DFT results

In the lab, NiSi (Pmmn) shows a = 3.021 Å (synchrotron powder XRD, on the paper's own axes). In the lab, NiSi (Pnma) shows a density of 5.99 g/cm³. Calculations on nickel silicide (NiSi) (#59) with r²SCAN yield an a-axis length of 2.948 Å, a b of 3.284 Å, a cell parameter along the c axis of 4.671 Å, a mass density of 6.373 g/cc, a nearest-neighbor distance averaged over all atoms of 2.335 Å and a shortest interatomic distance of 2.335 Å.
Calculations on intermetallic CoIn8 (#157) with r²SCAN yield an a-axis length of 7.760 Å and a cell parameter along the c axis of 4.035 Å.
With r²SCAN, we obtain for Pd replacing Co (4-fold site) in Co5B2P (#69) (1 in 20) an a-axis length of 7.697 Å, a b of 7.712 Å, a cell parameter along the c axis of 10.00 Å, a mean dopant-site bond length (CN = 4) of 2.224 Å and a volume change per atom of 1.678 %.
Calculations on Li replacing Mg in alpha-Mg2C3 (1 in 16) with r²SCAN yield an a-axis length of 5.283 Å, a b of 6.465 Å, a cell parameter along the c axis of 3.662 Å, a mean dopant-site bond length (CN = 5) of 2.337 Å and a volume change per atom of -0.144 %.
With r²SCAN, we obtain for In3Al4P6As (#8) an a-axis length of 13.31 Å, a b of 4.019 Å and a cell parameter along the c axis of 12.08 Å.
Calculations on In replacing Ca in calcium chloride (CaCl2) (#136) (1 in 8) with r²SCAN yield an a-axis length of 6.410 Å, a cell parameter along the c axis of 4.172 Å, a mean dopant-site bond length (CN = 6) of 2.763 Å and a volume change per atom of 0.354 %.
With PBEsol, we obtain for Ag2CdZn3Ga2S8 (P1) an a-axis length of 6.374 Å, a b of 6.645 Å and a cell parameter along the c axis of 7.826 Å.
Calculations on P replacing As in chalcopyrite ZnSnAs2 (1 in 16) with r²SCAN yield an a-axis length of 5.857 Å, a cell parameter along the c axis of 11.71 Å, a mean dopant-site bond length (CN = 4) of 2.469 Å and a volume change per atom of -0.699 %.
Calculations on Ga replacing Al (site 6 of 9) in intermetallic Pt4Cu2Al9 (#156) (1 in 27) with r²SCAN yield an a-axis length of 4.208 Å, a cell parameter along the c axis of 15.26 Å, a mean dopant-site bond length (CN = 11) of 2.790 Å and a volume change per atom of 0.050 %.
Calculations on N replacing S in YAsS (#62) (1 in 16) with r²SCAN yield an a-axis length of 17.06 Å, a b of 3.793 Å, a cell parameter along the c axis of 3.837 Å, a mean dopant-site bond length (CN = 5) of 2.525 Å and a volume change per atom of -0.555 %.
With PBEsol, we obtain for a (001) film of Cu3V2O8 (about 12 Å thick) an a-axis length of 5.101 Å, a b of 5.309 Å, a nearest-neighbor distance averaged over all atoms of 1.755 Å and a separation of the outermost nuclei along the surface normal of 10.58 Å.
Experimentally, SnBr2 (Pnma) has a density of 4.923 g/cm³. With r2SCAN+rVV10, we obtain for tin bromide (SnBr2) (#164) an a-axis length of 4.303 Å, a cell parameter along the c axis of 6.326 Å, a mass density of 4.559 g/cc, a nearest-neighbor distance averaged over all atoms of 2.996 Å and a mean spacing of neighbouring layers of 6.325 Å.